DFT results

- Heusler HfRu₂Sn [Fm3̄m]: GGA-PBEsol length of lattice vector a 6.369 Å
- Ge₃Ti₅ [P6₃/mcm]: revPBE length of lattice vector a 7.625 Å, cell parameter along the c axis 5.250 Å; vs expt.: a = 7.563, c = 5.228 Å (D8_8)
- alpha-ClCs: rev-vdW-DF2 length of lattice vector a 4.097 Å; vs expt.: a = 4.11 Å (ClCs type, form stable below 445 C)
- B₂CeCo₃ [P6/mmm]: rev-vdW-DF2 length of lattice vector a 5.013 Å, cell parameter along the c axis 3.007 Å; vs expt.: a = 5.058 Å (298 K)
- Ga₅Gd₃O₁₂ garnet: B3LYP length of lattice vector a 12.492 Å; vs expt.: a = 12.376 Å (garnet, flux grown)
- pyrochlore KO₆Os₂: r2SCAN+D4 length of lattice vector a 10.072 Å; vs expt.: a = 10.107 Å
- PbPd₃ [Pm3̄m]: optB86b-vdW length of lattice vector a 4.074 Å; vs expt.: a = 4.021 Å (Cu3Au type, alloy in PbPd3 + Pd3Pb2 two-phase field, X-ray diffraction)
- PrH2 [Fm-3m]: optB88-vdW length of lattice vector a 5.549 Å; vs expt.: a = 5.51 Å (fluorite, 298 K)
- cubic Na₂O₄W: r²SCAN length of lattice vector a 9.074 Å; vs expt.: a = 9.108 Å (spinel)
- α-BW: r²SCAN length of lattice vector a 3.129 Å, cell parameter along the c axis 16.891 Å; vs expt.: a = 3.115, c = 16.92 Å (α-MoB type, tetragonal)
- rhombohedral LaAlO3 [R-3c]: r2SCAN+rVV10 length of lattice vector a 5.354 Å, cell parameter along the c axis 13.078 Å; vs expt.: a = 3.79 Å (rhombohedrally distorted perovskite, pseudo-cubic cell)
- LiIn [Fd-3m]: RPBE length of lattice vector a 7.000 Å; vs expt.: a = 6.786 Å